Calculated properties

HSE06 run on sodium trifluoroberyllate in P-1 finished: calculated band-gap energy = 9.6 eV
HSE06 run on SmCuZnAs2 in P3m1 (remark: 4f levels left out) finished: calculated band-gap energy = 0.3 eV
r²SCAN+rVV10 with independent particles and HSE06's gap, where absorption reaches 1 per μm run on LiYSe2 in R-3m (remark: by direct transitions alone, 1.30 eV above the indirect gap) finished: E(α = 1 μm⁻¹) = 3.62 eV
LAK run on lautite (CuAsS) finished: calculated LAK band gap = 0.16 eV
r²SCAN run on Sr2RuH6 in Fm-3m finished: formation energy per atom = -0.7 eV/atom
r²SCAN+rVV10 run on bcc antimony finished: crystallographic density Dx = 7.63 g/cc, energy of cohesion = 2.48 eV/atom, Fermi-level density of states = 0.589 per eV per atom [experiment: Sb (R-3m): density 6.7 g/cm³ (cast), cohesive energy 60.8 kcal/mol (298 K, heat of sublimation)]
r²SCAN run on CsLuSn2O6 in Cmcm finished: formation energy per atom = -2.3 eV/atom
Boltzmann equation in PET-OMAD (on a structure that the potential relaxed and DFT didn't) run on Be2ZrF8 in I-4m2, temperature: 300 finished: Λ at κ_cum/κL = 0.5 (MLP-based phonon BTE, 300 K) = 24.5 nm
r²SCAN run on Ni3Pt2AgGaTe2 in I4mm finished: net magnetic moment μ = 0.0 μ_B/atom
r²SCAN run on YbTh(PO4)2 in Pc finished: formation energy per atom = -3.2 eV/atom
r²SCAN run on HgSiO2 in Fd-3m (remark: without LO-TO splitting) finished: highest phonon wavenumber at q = 0 (without LO–TO splitting) = 1087 1/cm
vdW-DF-cx run on SbI in Pnma finished: net magnetic moment μ = 0.0 μ_B/atom
GGA-PBEsol run on Ru5B7 in P-6m2 finished: ρ(300 K) = 6 μΩ-cm
rev-vdW-DF2 run on K2NiF4-type potassium tetrafluorozincate finished: volume = 16 Å^3/atom [experiment: volume 15.42 Å³/atom (diffraction)]
r²SCAN+rVV10 run on RuIrBeB2 in I4mm finished: volume = 10 Å^3/atom
r²SCAN with the coupling to phonons run on LiCaPd2H6 in Fm-3m finished: electronic specific heat coefficient γ calculated with r2SCAN = 4.02 mJ/(mol K²)